First-principles data

Task: estimate the PET-OMAD-S+D3(BJ) (machine-learned potential) result for HgCdSe2 [P3m1, no. 156] (+4.5% [1-100]/[0001] shear strain) (remark: without LO-TO splitting).
Answer: top optical phonon 192 cm⁻¹

Task: estimate the PBEsol result for Fe5Rh4Ni [P4/m, no. 83].
Answer: density of states within about 0.2 eV of the Fermi level 1.157 states/eV per atom, spin polarisation near the Fermi level -79.34 % and largest spin moment on one atom 3.195 μB

Q: What does PBEsol give for VO2 [Pnma, no. 62]?
A: The calculated band gap is 0.0 eV.
In the lab, VO2 (phase not stated) shows a band gap of 0.67 eV (semiconducting state, below transition).

Task: estimate the PET-MAD-S 1.6 (machine-learned potential) result for YScAlInN4 [Cm, no. 8].
Answer: volume 12 Å³ per atom

Task: estimate the PBEsol result for InGa2N3 [P3m1, no. 156].
Answer: hole mass (harmonic mean over directions) 0.210 m_e

Task: estimate the WC result for Ag6ZnSi [Pmm2, no. 25].
Answer: energy of formation 0.0 eV per atom

Q: What does r2SCAN give for rutile NbO2?
A: The volume is 12 Å³ per atom.
Experimentally, NbO2 (I41/a) has a volume of 11.72 Å³/atom (diffraction).

Q: What does r2SCAN+rVV10 give for Sn2PbSi [P2_1/m, no. 11] (remark: doubtful: it includes the strain energy of another functional's geometry)?
A: The energy of formation is 0.2 eV per atom.

Q: What does EAM (force field) give for TiMoPt4 [F-43m, no. 216]?
A: The longitudinal speed of sound in a polycrystal is 4.175 km/s, the transverse speed of sound in a polycrystal is 1.884 km/s and the elastic Debye temperature is 250.6 K.

Q: What does r2SCAN give for Sb2AlP2As [P3m1, no. 156]?
A: The volume is 30 Å³ per atom.

Task: estimate the PBEsol result for Cd2MgPb [P63/mmc] (remark: doubtful: the k-mesh, or the interpolation on it, may be too coarse).
Answer: density of states within about 0.2 eV of the Fermi level 0.333 states/eV per atom

Task: estimate the PET-MAD-S 1.6+D3(BJ) (machine-learned potential) result for Si3As4 [P31c, no. 159].
Answer: volume 23 Å³ per atom

Task: estimate the PBEsol result for BaPtSi3 [I4mm, no. 107] (-1% strain applied along the [001] axis).
Answer: calculated band gap 0.0 eV
Experimentally, unstrained BaPtSi3 (I4mm) has a band gap of 0 eV (a metal, no gap).

Task: estimate the GLLB-SC result for Pb2AlTaO6 [P4/mmm, no. 123] (under biaxial strain of -1% in the (001) plane).
Answer: calculated band gap 3.1 eV

Q: What does r2SCAN+rVV10 give for In4P3As [P3m1, no. 156]?
A: The calculated smallest direct gap is 0.784 eV.

Q: What does PBEsol give for CoNiTe2 [P-3m1, no. 164] (-1% strain applied along the [0001] axis) (remark: without LO-TO splitting)?
A: The top optical phonon is 221 cm⁻¹.

Task: estimate the RPBE result for PbHgSe2 [P-4m2, no. 115].
Answer: volume 37 Å³ per atom

Q: What does RPBE give for RhCo [Imma, no. 74] (remark: doubtful: it includes the strain energy of another functional's geometry)?
A: The energy relative to the R-3m order is 5.066 meV/atom.

Task: estimate the MS2 result for α-Ga2O3 [R-3c, no. 167].
Answer: calculated band gap 2.9 eV
Experiment gives Ga2O3 (R-3c) a band gap of 5.1 eV (α, corundum).

Task: estimate the GFN1-xTB (tight binding) result for Ga2AlAs3 [Imm2] (-0.8% uniaxial strain along [010]).
Answer: energy relative to the unstrained cell 0.379 meV/atom and uniaxial stress, positive in tension -0.664 GPa

Q: What does GFN1-xTB (tight binding) give for B1 GaN?
A: The volume is 11 Å³ per atom.
When GaN (P63mc) is measured, the volume is 11.52 Å³/atom (diffraction).

Task: estimate the PET-OMat-S (machine-learned potential) result for Ge5Si3 [P3m1, no. 156] (+3% (0001) biaxial strain, out-of-plane dimension fixed).
Answer: energy relative to the unstrained cell 20.78 meV/atom and mean in-plane stress, positive in tension 4.593 GPa

Q: What does r2SCAN give for ZrMo3Fe3Si6 [Cmm2, no. 35] (remark: not the ground state)?
A: The density of states within about 0.4 eV of the Fermi level is 0.460 states/eV per atom, the spin polarisation near the Fermi level is -18.24 % and the largest spin moment on one atom is 2.494 μB.

Q: What does r2SCAN+rVV10 give for bcc Ti?
A: The volume is 18 Å³ per atom.
When it is measured, the volume is 17.68 Å³/atom (298 K, diffraction).

Q: What does SCAN give for Sc2GaAlO6 [R3, no. 146] (external pressure of 10 GPa)?
A: The calculated smallest direct gap is 5.595 eV.

Task: estimate the rigid-ion Morse (force field) result for BaCaSn2O6 [Imm2].
Answer: lowest optical phonon at the zone centre (negative if imaginary) -54.18 cm⁻¹

Q: What does GW (G₀W₀@PBE) give for 2H-WSe2 (+3% [1-100]/[0001] shear strain)?
A: The calculated band gap is 1.3 eV.
Experiment gives unstrained WSe2 (2H, P63/mmc) a band gap of 1.2 eV (bulk, indirect).

Q: What does PBE give for Ga3As2Sb [I-4m2, no. 119] (remark: doubtful: the k-mesh, or the interpolation on it, may be too coarse)?
A: The shear modulus (Hill average) is 33.76 GPa, the Young's modulus (Hill average) is 84.28 GPa, the elastic constant C11 is 105.5 GPa, the elastic constant C12 is 22.85 GPa, the elastic constant C13 is 39.25 GPa and the elastic constant C33 is 88.69 GPa.

Task: estimate the rigid-ion Morse (force field) result for Ca6ZnCoTi2O12 [R32, no. 155].
Answer: volume 12 Å³ per atom

Task: estimate the MACE-MPA-0 (machine-learned potential) result for Mg3Al [Pm-3m].
Answer: bulk modulus 47 GPa

Q: What does SCAN give for TaVO5 [I4mm, no. 107]?
A: The calculated smallest direct gap is 0.416 eV.

Q: What does PBE+D3(BJ) give for CdI2-type SnSe2 (+2% strain applied along the [1-100] axis)?
A: The mean transverse strain is -0.688 %.